Simulation summary

Formula; Symmetry; Functional; Remark; Result; measured
P63/mmc Cd(0001) on Pbcn Mo2C(010); -; r2SCAN+rVV10; -; "work of separation 2.39 J/m2; shortest nearest-neighbour distance across the interface 2.37 Å; Φ(film) − Φ(substrate) -0.529 eV"; -
KNO3(11-20) (R3m) on a MoS2(0001) (P6_3/mmc) substrate; -; r2SCAN+rVV10; -; "work of separation 0.222 J/m2; shortest nearest-neighbour distance across the interface 3.06 Å; interfacial dipole shift -0.0376 eV"; -
Ge1 In2 N4 Zn1; I-42m, no. 121; HSE06 with spin-orbit coupling where it matters, at 300 K; -; conduction-band DOS effective mass from HSE06 0.14 m0; -
P42/nmc Zn3P2(100) on Fm-3m K2SiF6(110); -; r2SCAN+rVV10; -; "work of separation 0.341 J/m2; shortest nearest-neighbour distance across the interface 2.24 Å; interfacial dipole shift 1.17 eV"; -
Fm-3m Au(111) on P-3m1 Ag2BaS2(0001); -; r2SCAN+rVV10 with HSE06 band edges; this method failed a lab check: a barrier's change between two metals on one substrate; "n-type Schottky barrier height 1.04 eV; p-type Schottky barrier height 0.946 eV"; -
MgTe(11-20) (P6_3mc) on a Bi2GeO5(100) (Cmc2_1) substrate; -; r2SCAN+rVV10; -; "work of separation 1.20 J/m2; shortest nearest-neighbour distance across the interface 2.01 Å; interfacial dipole shift 1.71 eV"; -
Mo0.75W0.25S2/PtSe2 van der Waals heterostructure; -; r2SCAN+rVV10 with HSE06 band edges; this method failed a lab check: barrier for holes; valence-band offset (bottom layer minus the top layer) 0.253 eV; -
PrCd(100) (Pm-3m) on a Pb2ZrTiO6(100) (I4mm) [perovskite (110)] substrate; -; r2SCAN+rVV10; this method failed a lab check: work of separation; work of separation 3.05 J/m2; -
Fe3Al(111) (Fm-3m) deposited on Ge2As2Te5(0001) (P-3m1); -; r2SCAN+rVV10 with HSE06 band edges; this method failed a lab check: a barrier's change between two metals on one substrate; "n-type Schottky barrier height 0.0321 eV; p-type Schottky barrier height 0.420 eV"; -
Sb(0001) (R-3m) deposited on CaMoO4(001) (I4_1/a); -; r2SCAN+rVV10 with HSE06 band edges; this method failed a lab check: a barrier's change between two metals on one substrate; "n-type Schottky barrier height 0.850 eV; p-type Schottky barrier height 3.97 eV"; -
Hf2Ge(101) (I4/mcm) on a NiSi(001) (Pnma) substrate; -; r2SCAN+rVV10; -; "work of separation 3.77 J/m2; shortest nearest-neighbour distance across the interface 2.34 Å; Φ(film) − Φ(substrate) -1.06 eV"; -
I4/mmm In(001) on Cc Cu2GeS3(010); -; r2SCAN+rVV10; -; "shortest nearest-neighbour distance across the interface 2.63 Å; interfacial dipole shift -1.06 eV"; -
Ba2 O6 Pa1 Y1; Fm-3m, no. 225; r²SCAN; -; net magnetization 0.00 Bohr magnetons per atom; -
Ag(001)/CaO(001) (rock salt structure) interface; -; r2SCAN+rVV10 with HSE06 band edges; -; n-type Schottky barrier height 2.95 eV; -
WC(11-20) (P-6m2) deposited on AlGa3N4(010) (Cm) [wurtzite (11-20)]; -; r2SCAN+rVV10 with HSE06 band edges; this method failed a lab check: a barrier's change between two metals on one substrate; "n-type Schottky barrier height 0.554 eV; p-type Schottky barrier height 3.18 eV"; -
NiSi(001) (Pnma) on a CaO2(001) (I4/mmm) substrate; -; r2SCAN+rVV10; -; "shortest nearest-neighbour distance across the interface 1.55 Å; interfacial dipole shift -0.897 eV"; -
Ba3 O8 V2; R-3m, no. 166; HSE06; -; theoretical minimum direct band gap 5.55 eV; optical gap 3.57 eV (powder, diffuse reflectance edge)
SrTiO3(110) (Pm-3m) on CuGaSe2(110) (I-42d); -; r2SCAN+rVV10 with HSE06 band edges; -; "valence-band offset (film minus the substrate) -2.71 eV; conduction-band offset (film minus the substrate) -0.735 eV"; -
Al0.625Ga0.375As/In0.4375Ga0.5625P heterostructure, coherently strained to (001)-oriented GaAs; -; HSE06 + SOC; -; "conduction-band offset (second layer minus the first layer) -0.125 eV; valence-band offset (first layer minus the second layer) 0.125 eV; theoretical band gap of the first layer 1.95 eV; theoretical band gap of the second layer 1.95 eV"; -
I41/amd YSi2(001) on P-6m2 MoP(0001); -; r2SCAN+rVV10; -; "work of separation 4.56 J/m2; shortest nearest-neighbour distance across the interface 2.37 Å; Φ(film) − Φ(substrate) 0.302 eV"; -
GaAs0.5625P0.4375/Al0.1875Ga0.8125As0.125P0.875 heterostructure, coherently strained to (001)-oriented GaAs; -; HSE06 + SOC; -; "conduction-band offset (second layer minus the first layer) -0.205 eV; valence-band offset (first layer minus the second layer) 0.226 eV; theoretical band gap of the first layer 1.67 eV; theoretical band gap of the second layer 1.69 eV"; -
InOBr on GaGeTe; -; r2SCAN+rVV10 with HSE06 band edges; this method failed a lab check: barrier for holes; valence-band offset (bottom layer minus the top layer) 2.58 eV; -
Pt(111) (Fm-3m) on a Bi4Se3(0001) (R-3m) substrate, coincidence cell 2; -; r2SCAN+rVV10; -; "work of separation 1.72 J/m2; shortest nearest-neighbour distance across the interface 2.66 Å; Φ(film) − Φ(substrate) 1.33 eV"; -
SnS2(0001) (P-3m1) on a Sr3V2O8(0001) (R-3m) substrate; -; r2SCAN+rVV10; -; "work of separation 0.292 J/m2; shortest nearest-neighbour distance across the interface 3.15 Å; interfacial dipole shift 0.722 eV"; -
In1 Ti6 Zn1; P-6m2, no. 187; r²SCAN; -; net magnetization 0.00 Bohr magnetons per atom; -
SnSe(010) (Cmcm) on RuSe2(100) (Pa-3); -; r2SCAN+rVV10 with HSE06 band edges; -; "valence-band offset (film minus the substrate) 0.892 eV; conduction-band offset (film minus the substrate) 0.156 eV"; -
Fm-3m Al(110) on R-3m Ba3V2O8(01-12), fit 3; -; r2SCAN+rVV10; this method failed a lab check: work of separation; work of separation 0.841 J/m2; -
Cd3 F8 K2; R-3m, no. 166; r²SCAN; -; "density 3.96 g/cc; decomposition energy (negative if stable) 46 meV per atom; atomisation energy per atom 3.53 eV per atom"; -
Zn0.5Cd0.5Se/Zn0.5625Mg0.4375Se heterostructure, coherently strained to (001)-oriented InP; -; HSE06 + SOC; -; "conduction-band offset (second layer minus the first layer) 0.614 eV; valence-band offset (first layer minus the second layer) 0.280 eV; theoretical band gap of the first layer 1.75 eV; theoretical band gap of the second layer 2.64 eV"; -
Fm-3m ZrC(100) on P-3m1 Nd2O3(0001); -; r2SCAN+rVV10; this method failed a lab check: work of separation; work of separation 1.43 J/m2; -
SrHfO3/Ba0.5Pb0.5Hf0.75Ti0.25O3 on KNbO3(001); -; a dielectric-dependent hybrid + SOC; this method failed a lab check: barrier for electrons; conduction-band offset (second layer minus the first layer) -1.50 eV; -
Ba3Ta4O12; Im-3m; r²SCAN; -; formation energy from the elements -3.21 eV per atom; -